GaS [P63mc] by r2SCAN+D3(BJ) => theoretical direct gap E_g,dir 2.259 eV; vs experiment: GaS (P63/mmc): smallest direct gap = 2.92 eV (modulated reflectance at room temperature)
SiS2 [No. 205], (001) slab, 8.5 Å thick by revPBE (remark: doubtful: the cells may differ in a second way, such as a distortion that only some of them made, so their differences needn't come from the stated change) => theoretical direct gap E_g,dir 1.601 eV
GaAlWO6 [P-421m], (100) surface, 6.9 Å film by PBE => theoretical direct gap E_g,dir 1.990 eV
Al2CO [No. 160], (11-20) slab, 9.7 Å thick by HSEsol => theoretical direct gap E_g,dir 0.903 eV
Cd2SnO4 [Pbam] by HSE06@PBE => theoretical direct gap E_g,dir 2.051 eV
PbSnSSe [No. 160], (11-20) slab, 8.4 Å thick by HSE06 => theoretical direct gap E_g,dir 1.574 eV
MoO3-II, isolated sheet, 3 layers thick by HSEsol => theoretical direct gap E_g,dir 4.147 eV; vs experiment: MoO3 (orthorhombic alpha-MoO3, Pnma): smallest direct gap = 3.2 eV (nanostructure, diffuse reflectance spectroscopy)
CdHgZn2S4 [No. 8], (010) slab, 3.9 Å thick by PBE => theoretical direct gap E_g,dir 2.827 eV
BaGa2As2 [P21/c], (010) surface, 9.9 Å film by HSE06@PBE => theoretical direct gap E_g,dir 1.191 eV
SrI2 [No. 62], (001) slab, 17.0 Å thick by PBE0@PBE => theoretical direct gap E_g,dir 4.627 eV
ZrO2 [P42/nmc], (100) surface, 5.4 Å film by PBEsol => theoretical direct gap E_g,dir 2.674 eV; vs experiment: ZrO2 (tetragonal, P42/nmc): smallest direct gap = 5.87 eV (film, nanostructure, 5 nm layers in Al2O3 nanolaminate, Al2O3 absorption subtracted, optical transmission and reflection)
GeBiSbSe4 [No. 160] by HSEsol (remark: doubtful: the step to a band edge, which was taken from another method's bands, may not hold here) => theoretical direct gap E_g,dir 0.294 eV